Simulation summary

DFT (PBEsol) gives AlBP2 in R3m a bulk modulus of 108 GPa. DFT (PBEsol) gives rhombohedral Sc4C3 in R-3m, #166 a bulk modulus of 123 GPa. Measurements on Sc4C3 (I-43d) find a bulk modulus of 157 GPa. PET-OMAD-S (machine-learned potential) predicts that Li2AgGe in F-43m has a bulk modulus of 58 GPa. DFT (PBEsol) gives trigonal TiSiC2 in P3m1, #156 (+0.75% uniaxial strain along [11-20]) a bulk modulus of 176 GPa. PET-OMat-S (machine-learned potential) predicts that Ga2PAs in R-3m has a bulk modulus of 77 GPa. MACE-MPA-0 (machine-learned potential) predicts that Heusler ZrCu2Al has a bulk modulus of 135 GPa. DFT (PBEsol) gives rutile GeO2 in P42/mnm a bulk modulus of 231 GPa. When it is measured, the bulk modulus is 250 GPa (rutile type). DFT (PBEsol) predicts that Li4SeS in P4/mmm has a bulk modulus of 39 GPa. DFT (PBEsol) predicts that TaRuRhTi in P4mm has a bulk modulus of 244 GPa. DFT (PBEsol) gives α-quartz silica in P3121, #152 a bulk modulus of 30 GPa. Measurements on it find a bulk modulus of 36.6 GPa (quartz, isotropic polycrystalline average). DFT (PBEsol) gives InAlO3 in R3m (+1.2% biaxial strain in the (0001) plane) a bulk modulus of 186 GPa. DFT (PBEsol) gives trigonal MgZnSSe in P3m1, #156 (-1.5% biaxial strain in the (0001) plane) a bulk modulus of 65 GPa.